| compound | symmetry | method | remark | result | experiment |
|---|---|---|---|---|---|
| B20 RuSi | - | G0W0 with the Wannier-Mott model (from r²SCAN) | estimated for the indirect exciton, with the direct one at 0.55 eV, and with the binding by the Wannier-Mott model | calculated G0W0+BSE optical gap 0.43 eV | band gap 0.31 eV (activated resistivity) |
| half-Heusler YPdBi | F-43m | G0W0 with the Wannier-Mott model (from r²SCAN) | with the binding by the Wannier-Mott model | calculated G0W0+BSE optical gap 0.18 eV; lowest G₀W₀-BSE excitation energy at Q = 0 0.18 eV | band gap 0.1 eV (4.6 K, scanning tunnelling spectroscopy) |